Simulation summary

Formula & Symmetry & lab value & Functional & Volume per atom [Å³/atom] \\
\hline
hexagonal lithium iodate & - & volume = 13.44 Å³/atom (diffraction) & PBE0 & 14 \\
monoclinic cupric fluoride & #14 & volume = 11.57 Å³/atom (diffraction) & vdW-DF3-opt2 & 12 \\
orthoferrite SmFeO3 & Pnma & volume = 11.63 Å³/atom (diffraction) & revTPSS & 12 \\
alpha-ThSi2-type lanthanum disilicide & - & - & LAK & 22 \\
AuCu3-type LuPt$_{3}$ & - & volume = 16.33 Å³/atom (diffraction) & OFR2 & 16 \\
pyrite-type silicon diarsenide & #205 & volume = 18.21 Å³/atom (diffraction) & BLYP & 21 \\
LuN & Fm-3m & volume = 13.53 Å³/atom (diffraction) & rVV10 & 14 \\
Heusler Co$_{2}$MnSi & - & volume = 11.09 Å³/atom (diffraction) & r²SCAN+D4 & 11 \\